Calculated properties

Compound & Space group & measured & Theory & Result \\
\hline
CrNiPdPt & I-4m2 & - & r2SCAN & average Bader volume of Cr 9.8 Å³; average Bader volume of Ni 11.2 Å³; average Bader volume of Pd 15.3 Å³; average Bader volume of Pt 18.2 Å³ \\
hexagonal Ni2AsTe2 & P6_3/mmc & - & r2SCAN+rVV10 & real dielectric function ε1(633 nm) -4.8; imaginary part of the dielectric function at 633 nm 22 \\
tetragonal Ti4WCo3 & P4/mmm & - & r2SCAN & D(EF) with spin-orbit interaction 0.65 per eV per atom; cohesion energy calculated with SO coupling 5.28 eV/atom \\
trigonal CuTe & P-3m1 & CuTe (Pmmn): formation enthalpy = -23.6 kJ/mol (powder, 298 K, emf) & r2SCAN+rVV10 & heat of formation -0.1 eV/atom \\
monoclinic CuNi2(SeO3)2Cl2 & C2/m & - & r2SCAN+U+rVV10 & magnetization M 0.0 μB per atom \\
hexagonal Sc2MnCo3 & P6_3/mmc & - & r2SCAN & electronic density of states at the Fermi level N(EF) 0.65 per eV per atom \\
orthorhombic NaMgF3 & Cmcm & - & r2SCAN & elastic tensor component C44 27.7 GPa; elastic tensor component C55 28.5 GPa; elastic tensor component C66 38.3 GPa \\
Co2Rh2IrPt2 & C2/m & - & r2SCAN & Pt 5d electron count per atom (filled states) 8.9; centroid of the occupied Pt 5d PDOS (EF = 0) -3.86 eV \\
tetragonal Sr2LaAl2O7 & I4/mmm & - & r2SCAN & imaginary part of the interband dielectric function at 3 eV 0.07; imaginary part of the interband dielectric function at 5 eV 0.01 \\
tetragonal HoNi2P2 & I4/mmm & - & r2SCAN & (ρλ)_max (worst transport axis) 17.5 ×10⁻¹⁶ Ω m² \\
Pd3Pt4In2 & C2/m & - & r2SCAN & In 5p electron count per atom (filled states) 2.1; centroid of the occupied In 5p PDOS (EF = 0) -4.18 eV \\
LiBaPd2Ge2 & P-3m1 & - & r2SCAN & Ba 5p electron count per atom (filled states) 6.0; centroid of the occupied Ba 5p PDOS (EF = 0) -13.76 eV; Pd 4d electron count per atom (filled states) 9.3; centroid of the occupied Pd 4d PDOS (EF = 0) -3.50 eV; Ge 4s electron count per atom (filled states) 1.6; centroid of the occupied Ge 4s PDOS (EF = 0) -8.55 eV \\
monoclinic TlNpBr4 & C2/c & - & r2SCAN+rVV10 & mean atoms-in-molecules (AIM) charge on Tl 0.71 e; mean atoms-in-molecules (AIM) charge on Np 1.97 e; mean atoms-in-molecules (AIM) charge on Br -0.67 e \\
monoclinic Fe2P2O7 & P2_1/c & - & r2SCAN+U & Neel temperature 11 K; mean-field transition temperature TMF 18 K; θCW -0.99 K; spin-wave bandwidth 3.6 meV; maximum magnon velocity 0.83 km s⁻¹; min. magnon speed 0.19 km s⁻¹ \\
Cu2MnAl Heusler alloy & - & - & r2SCAN & electronic density of states at the Fermi level N(EF) 0.30 per eV per atom \\
Li4Pt & I4/m & - & r2SCAN & (ρλ)_max (worst transport axis) 18.0 ×10⁻¹⁶ Ω m² \\